DFT results

crystal & symmetry & system & method & remark & result & lab value \\
\hline
3R-TaSe2 & R3m, rhombohedral & Bi substituting for Ta (Bi_Ta), Bi doping level: 11.1% & MS-PBEl & - & density of states within about 0.4 eV of the Fermi energy 0.536 states/eV per atom & - \\
Cs2RhF4Cl2 & I4/mmm, tetragonal & - & HSE06 & - & maximum local spin moment 0.697 Bohr magnetons; hole eff. mass (directional harmonic avg.) 2.915 mₑ & - \\
TaNb2MoAs8 & Pm & - & PET-OMat-S (machine-learned potential) & - & volume per atom 18 Å³ per atom & - \\
Cu2ZnSiSSe3 & Cm & (010) surface, 15.4 Å film & HSEsol & - & calculated band gap 2.1 eV & - \\
Ti6Pb2O & P-3m1, trigonal & (10-10) face, 5.1 Å slab & LDA & - & density of states within about 0.2 eV of the Fermi energy 1.343 states/eV per atom & - \\
rock-salt SnSe & - & - & SevenNet-l3i5 (machine-learned potential) & - & volume per atom 28 Å³ per atom & volume = 27.27 Å³/atom (diffraction) \\
Sr3Pd4Bi2Sb2 & P-3m1, trigonal & - & HSE06 & - & E_f -0.9 eV per atom & - \\
Sb4Se3Te3 & Cm, monoclinic & I substituting for Te (I_Te) (site 2 of 3), on 1 of 9 sublattice sites & HSE06+D3(BJ) & - & calculated widest gap in the density of states around EF 0.606 eV; calculated HOMO-LUMO gap 0.000 eV & undoped Sb2Se1.5Te1.5 (alloy): optical gap = 0.09 eV (optical properties) \\
BaMg2S3 & Immm, orthorhombic & Se substituting for S (Se_S) (6-fold site), on 1 of 27 sublattice sites & PBEsol & - & substitution energy E_sub 0.3 eV & - \\
ScHfPt6 & P4/mmm, tetragonal & - & HSE06 & - & calculated band gap 0.0 eV & - \\
GaAlS3 & Pnma, orthorhombic & (010) face, 5.3 Å slab & r²SCAN & - & calculated smallest direct gap 2.690 eV & - \\
Mo2VO6 & P42/mnm & (001) surface, 16.6 Å film & AM05 & doubtful: the cell's symmetry or starting geometry may have kept it from a lower structure & work function Φ 4.3 eV & - \\
InAlAsSb & Pmn21 & (110) surface, 11.2 Å film & HSE06 & - & CBM depth below vacuum 3.7 eV & - \\
ScRhPt2 & C2/m & - & r²SCAN & - & density of states within about 0.4 eV of the Fermi energy 0.765 states/eV per atom; Hill-averaged shear modulus GH 110.5 GPa; VRH-averaged elastic modulus E 283.3 GPa; polycrystalline Poisson's ratio ν (Hill average) 0.281; polycrystalline longitudinal sound velocity 5.003 km s⁻¹; polycrystalline transverse sound velocity 2.760 km s⁻¹ & - \\
CaLaCuSSe2 & Cmcm, orthorhombic & Bi substituting for Ca (Bi_Ca), on 1 of 6 sublattice sites & r²SCAN & - & calculated widest gap in the density of states around EF 0.882 eV; calculated HOMO-LUMO gap 0.000 eV & - \\
W2Mo3S4Se6 & Cm, monoclinic & - & HSE06+D3(BJ) & - & hole eff. mass (directional harmonic avg.) 0.751 mₑ & - \\
Sr3IrN3 & P63/m, hexagonal & C substituting for N (C_N), on 1 of 12 sublattice sites & PBEsol & - & substitution energy E_sub 1.7 eV & - \\
Cu2C3S3 & P-1, triclinic & vanadium substituting for Cu (site 1 of 3), on 1 of 8 sublattice sites & LDA & - & density of states within about 0.4 eV of the Fermi energy 0.228 states/eV per atom; DOS spin polarization near EF 22.03 %; net spin magnetisation per cell 1.741 Bohr magnetons; maximum local spin moment 1.908 Bohr magnetons & - \\
Cu & Fm-3m & V substituting for Cu, 1 in 27 & HSE06 & - & density of states within about 0.4 eV of the Fermi energy 0.279 states/eV per atom; DOS spin polarization near EF 2.77 %; net spin magnetisation per cell 3.098 Bohr magnetons; maximum local spin moment 2.456 Bohr magnetons & - \\
CrNi5 & P4/mmm, tetragonal & - & HSE06 & - & density of states within about 0.2 eV of the Fermi energy 0.452 states/eV per atom; DOS spin polarization near EF -26.23 %; maximum local spin moment 2.597 Bohr magnetons & - \\
SrPtCuAl5 & Imm2 & (010) surface, 14.6 Å film & HSE06 & doubtful: it includes the strain energy of another functional's geometry & surface energy per unit area 1.3 J m-2 & - \\
Ta3V8Au & P3m1, trigonal & Sc substituting for Ta (Sc_Ta) (next to 3 Au, 1 Ta and 12 V), Sc doping level: 11.1% & LDA & - & density of states within about 0.4 eV of the Fermi energy 1.051 states/eV per atom & - \\
CsKCdSn & Amm2 & neutral Sn vacancy (site 1 of 2), 32-atom cell, from the pure elements & LDA & doubtful: it includes the strain energy of another functional's geometry & formation energy 1.6 eV & - \\
DyY3Ni2Ge6 & P6/mmm, hexagonal & - & MACE-MPA-0 (machine-learned potential) & - & C44 52.51 GPa; highest Γ-point phonon frequency of the simulation cell 278.6 cm⁻¹; polycrystalline Poisson's ratio ν (Hill average) 0.269; polycrystalline longitudinal sound velocity 4.836 km s⁻¹; polycrystalline transverse sound velocity 2.720 km s⁻¹; Debye temperature ΘD from the average sound velocity 332.7 K & - \\
ScNi2Si & P63/mmc, hexagonal & neutral Si antisite on the Ni site (Si_Ni), 32-atom supercell, elemental reference states & r²SCAN & - & formation energy 0.4 eV & - \\
Si2SSe3 & C2/m, monoclinic & - & r2SCAN+D3(BJ) & - & E_f -0.6 eV per atom & - \\
PbGeI4 & C2/m, monoclinic & nanosheet, 4-layer-thick film & TM & - & E_vac − E_VBM 6.0 eV & - \\
Nb5Mo & P4/mmm & Mn substituting for Nb (site 1 of 3), 1 in 20 & PBEsol & - & density of states within about 0.4 eV of the Fermi energy 1.082 states/eV per atom & - \\
Ge2Te3 & - & Al substituting for Ge (Al_Ge) (4-fold site) in a sheet, Al doping level: 3.57% & HSE06 & - & work function Φ 5.2 eV & - \\
Sr2Pb & Pnma & (001) surface, 10.1 Å film & HSE06 & - & calculated smallest direct gap 0.326 eV & - \\
ZrNb3N4 & P-6m2, hexagonal & neutral N vacancy (V_N) (next to 6 Nb), 32-atom supercell, elemental reference states & r2SCAN+SOC & - & formation energy 3.3 eV & - \\
TaNb3C2N2 & P-6m2 & - & r²SCAN & - & density of states within about 0.4 eV of the Fermi energy 0.369 states/eV per atom & - \\